DFT results

According to RPBE, the (101) surface of dizirconium silicide (Zr2Si) (I4/mcm) (10.3-Å-thick slab) (remark: doubtful: it includes the strain energy of another functional's geometry) has a surface energy per unit area of 1.8 J/m².
According to PBE+D3, the (100) surface of MgZnO2 (magnesium zinc oxide) (Pmn21) (9.9-Å-thick slab) has an ionization energy of 5.9 eV.
According to DFT-PBEsol, a NbPS(001) slab (Immm) (5.9-Å-thick slab) has a D(E) averaged from about 0.2 eV below to about 0.2 eV above E_F of 0.490 states/eV per atom.
Experiment gives PbSb2O6 (P-31m) a volume of 14.49 Å³/atom (diffraction). According to DFT-PBEsol, PbSb2O6 (P-31m) has a cell volume per atom of 15 Å3/atom.
According to MACE-MPA-0 (machine-learned potential), a neutral Mg vacancy in MgGeP2 (I-42d) (32-atom cell, from the pure elements) has an E_form of 2.3 eV.
At the DFT (LDA) level, the (10-10) surface of PbSnS2 (lead tin sulfide) (R-3m) (8.3-Å-thick slab) shows an ionization energy of 4.8 eV.
When GaSe (phase not stated) is measured, the electron affinity is 3.35 eV. At the DFT (LDA) level, a nanosheet of beta-gallium selenide (P63/mmc) (1-layer) shows an electron affinity χ of 3.8 eV.
At the DFT-r2SCAN level, the neutral As vacancy (next to 4 Sc and 2 Th) in ThSc3As4 (thorium scandium arsenide) (Pm-3m) (32-atom supercell, elemental reference states) shows an E_form of 3.7 eV.
According to DFT-PBE, Ag substituting for Si (site 2 of 2) in GeSi3O8 (Cmmm) (1 in 6) has an energy of substitution of 10.1 eV.
According to DFT-PBE, the (11-20) surface of RbScO2 (rubidium scandium oxide) (R-3m) (8.0-Å-thick slab) (remark: doubtful: it includes the strain energy of another functional's geometry) has a surface energy per unit area of 0.7 J/m².
According to HSE06@PBE, a thin (10-10)-oriented layer of zinc telluride (ZnTe) (~11 Å thick) has a theoretical band gap of 2.6 eV.
According to DFT-PBE, HfZrC2 (hafnium zirconium carbide) (P4/mmm) has a D(E) averaged from about 0.4 eV below to about 0.4 eV above E_F of 0.153 states/eV per atom.
According to r²SCAN+D3(BJ), CdI2-type magnesium iodide has a theoretical largest energy gap near the Fermi level of 4.162 eV and a theoretical energy of the lowest unoccupied state relative to the highest occupied state of 4.162 eV.
According to MS2, Sn2GeSe6 (R-3) has a m_h* (harmonic average over directions) of 0.565 m0.
At the DFT-r2SCAN level, FeCo8Se4S4 (I4/mmm) shows a D(E) averaged from about 0.4 eV below to about 0.4 eV above E_F of 0.487 states/eV per atom.
According to RPBE, intermetallic InAl3 (P63/mmc) (remark: doubtful) has a D(E) averaged from about 0.2 eV below to about 0.2 eV above E_F of 0.382 states/eV per atom.